Simulation summary

With rev-vdW-DF2, we obtain for WMo$_3$O$_{12}$ (#6) ([010], [100] shear strain component = +0.75%) a calculated lowest direct bandgap of 2.242 eV.
With LDA, we obtain for TiSiC$_2$ (#160) (in the HfSiC$_2$ lattice) a calculated lowest direct bandgap of 1.265 eV.
Calculations on SnSiC$_2$ (#115) (ε$_{biax}$ = +3% in the (110) plane, all other strains zero) with GW (G0W0 from PBE) yield a calculated lowest direct bandgap of 2.392 eV.
Calculations on Hf$_3$ZrS$_8$ (#164) (in the Hf$_3$TiS$_8$ lattice) with HSE yield a calculated lowest direct bandgap of 2.348 eV.
With HSE06@PBE, we obtain for In$_2$Ga$_3$Al$_3$N$_8$ (#6) a calculated lowest direct bandgap of 2.105 eV.
Calculations on sinoite (disilicon dinitride oxide) ((001) biaxial strain, ε = -3%) with HSE06@PBE yield a calculated lowest direct bandgap of 7.020 eV.
With WC, we obtain for PbTiO3 (R3m) (on the lattice of BaTiO3) a calculated lowest direct bandgap of 2.631 eV.
Calculations on PbTiO2S (Pmm2) (at 6 GPa) with LAK yield a calculated lowest direct bandgap of 1.251 eV.
Calculations on lithium fluoride (LiF) with PBE+D3 yield a calculated lowest direct bandgap of 9.349 eV. Experimentally, it has a band gap of 13.6 eV (direct).
With PBE0@PBE, we obtain for SnPS$_3$ (#14) ((001) biaxial strain, ε = +1.5%) a calculated lowest direct bandgap of 3.348 eV.
Calculations on SnGeSiN$_4$ (#8) with PBE0@PBE yield a calculated lowest direct bandgap of 3.020 eV.
With LDA, we obtain for Cs6AuCuO2 (P-6m2) a calculated lowest direct bandgap of 1.498 eV.
With LAK, we obtain for yttrium tantalate (YTaO$_4$) (#115) a calculated lowest direct bandgap of 3.503 eV. Measurements on YTaO4 (C2/c) find a band gap of 5.0 eV (transmittance).
Calculations on orthorhombic zinc silicon nitride (#33) ((010) biaxial strain, ε = -1%) with GLLB-SC yield a calculated lowest direct bandgap of 5.273 eV.
Calculations on Li$_2$TaSbO$_6$ (#12) with r²SCAN+rVV10 yield a calculated lowest direct bandgap of 3.985 eV.
Calculations on a 2D slab of lead dichloride (PbCl$_2$) (biaxial strain ε$_∥$ = +4.5%) with WC yield a calculated lowest direct bandgap of 3.641 eV.